Simulation summary

## HfGeO<sub>4</sub> (#7)
SevenNet-0+D3(BJ) (machine-learned potential) results
shear modulus (Hill average): 82.62 GPa
Young's modulus (Hill average): 217.0 GPa
Poisson's ratio (Hill average): 0.313
longitudinal speed of sound in a polycrystal: 6.060 km/s
transverse speed of sound in a polycrystal: 3.161 km/s
elastic Debye temperature: 480.1 K

## RuRhAl<sub>2</sub> (#6)
SevenNet-l3i5 (machine-learned potential) results
shear modulus (Hill average): 71.96 GPa
Young's modulus (Hill average): 192.5 GPa
Poisson's ratio (Hill average): 0.337
longitudinal speed of sound in a polycrystal: 6.079 km/s
transverse speed of sound in a polycrystal: 3.011 km/s
elastic Debye temperature: 422.7 K

## HfO<sub>2</sub> (#137)
MACE-MPA-0+D3(BJ) (machine-learned potential) results
shear modulus (Hill average): 57.35 GPa
Young's modulus (Hill average): 156.0 GPa
energy relative to the P21/c structure: 36.32 meV/atom
Poisson's ratio (Hill average): 0.360
lab value: HfO2 (P21/c): shear modulus 109.2 GPa (powder, sonic resonance at room temperature); HfO2 (phase not stated): Young's modulus 220 GPa, Poisson's ratio 0.25 (bulk value)

## cubic BaPbO<sub>3</sub> (#221)
DFT-PBEsol results
shear modulus (Hill average): 66.14 GPa
Young's modulus (Hill average): 166.1 GPa
elastic constant C11: 227.2 GPa
elastic constant C12: 56.14 GPa
elastic constant C44: 55.63 GPa

## ordered InP<sub>0.5</sub>Sb<sub>0.5</sub> (#115)
SevenNet-0 (machine-learned potential) results
shear modulus (Hill average): 12.74 GPa
Young's modulus (Hill average): 34.67 GPa
elastic constant C11: 58.81 GPa
elastic constant C12: 29.51 GPa
elastic constant C13: 34.37 GPa
elastic constant C33: 58.92 GPa

## Cd<sub>3</sub>S<sub>2</sub>Se (#119)
PBE+D3(BJ) results
shear modulus (Hill average): 14.96 GPa
Young's modulus (Hill average): 41.21 GPa
elastic constant C11: 82.04 GPa
elastic constant C12: 35.81 GPa
elastic constant C13: 50.41 GPa

## CdGeN2 (R3m)
PET-OMAD-S (machine-learned potential) results
shear modulus (Hill average): 48.10 GPa
Young's modulus (Hill average): 128.2 GPa
elastic constant C11: 176.2 GPa
elastic constant C12: 79.57 GPa
elastic constant C13: 92.00 GPa
elastic constant C33: 306.8 GPa

## ordered ZnSe<sub>0.4</sub>Te<sub>0.6</sub> (#119)
PET-OMAD-S+D3(BJ) (machine-learned potential) results
shear modulus (Hill average): 24.71 GPa
Young's modulus (Hill average): 64.98 GPa
elastic constant C11: 100.5 GPa
elastic constant C12: 28.29 GPa
elastic constant C13: 47.52 GPa
elastic constant C33: 78.08 GPa

## Hg<sub>2</sub>CdSeTe<sub>2</sub> (#119)
Stillinger-Weber (force field) results
shear modulus (Hill average): 17.40 GPa
Young's modulus (Hill average): 46.27 GPa
elastic constant C11: 70.73 GPa
elastic constant C12: 28.74 GPa
elastic constant C13: 36.39 GPa
elastic constant C33: 62.19 GPa

## Ba<sub>3</sub>HfSn<sub>2</sub>O<sub>9</sub> (#65)
MACE-MPA-0 (machine-learned potential) results
shear modulus (Hill average): 86.55 GPa
Young's modulus (Hill average): 215.1 GPa
Poisson's ratio (Hill average): 0.243
longitudinal speed of sound in a polycrystal: 5.903 km/s
transverse speed of sound in a polycrystal: 3.440 km/s
elastic Debye temperature: 463.7 K

## GaYN<sub>2</sub> (#187)
DFT-PBEsol results
shear modulus (Hill average): 51.35 GPa
Young's modulus (Hill average): 137.3 GPa
elastic constant C11: 190.1 GPa
elastic constant C12: 146.5 GPa
elastic constant C13: 83.47 GPa
elastic constant C33: 255.5 GPa

## Li<sub>16</sub>Ta<sub>2</sub>As<sub>8</sub>O (#148)
MACE-MPA-0 (machine-learned potential) results
shear modulus (Hill average): 23.48 GPa
Young's modulus (Hill average): 58.59 GPa
elastic constant C11: 70.04 GPa
elastic constant C12: 22.33 GPa
elastic constant C13: 21.80 GPa
elastic constant C33: 76.66 GPa

## ordered Mg<sub>0.5</sub>Zn<sub>0.5</sub>S<sub>0.75</sub>Se<sub>0.25</sub> (#156), on the lattice of Cd2Zn2S3Se
SevenNet-l3i5 (machine-learned potential) results
shear modulus (Hill average): 21.09 GPa
Young's modulus (Hill average): 54.51 GPa
elastic constant C11: 72.09 GPa
elastic constant C12: 30.97 GPa
elastic constant C13: 24.59 GPa
elastic constant C33: 90.34 GPa

## Zr<sub>2</sub>TiC (#194)
SevenNet-0 (machine-learned potential) results
shear modulus (Hill average): 29.32 GPa
Young's modulus (Hill average): 80.46 GPa
elastic constant C11: 180.0 GPa
elastic constant C12: 83.17 GPa
elastic constant C13: 76.06 GPa
elastic constant C33: 129.8 GPa

## Sn4S5Se3 (P3m1)
MACE-MPA-0+D3(BJ) (machine-learned potential) results
shear modulus (Hill average): 21.25 GPa
Young's modulus (Hill average): 53.26 GPa
elastic constant C11: 115.8 GPa
elastic constant C12: 37.73 GPa
elastic constant C13: 9.34 GPa
elastic constant C33: 38.08 GPa

## ordered Hg<sub>3</sub>SnSe<sub>3.5</sub>Te<sub>0.5</sub> (#6)
PET-OMAD-S (machine-learned potential) results
shear modulus (Hill average): 16.31 GPa
Young's modulus (Hill average): 43.28 GPa
Poisson's ratio (Hill average): 0.327
longitudinal speed of sound in a polycrystal: 2.638 km/s
transverse speed of sound in a polycrystal: 1.339 km/s
elastic Debye temperature: 154.5 K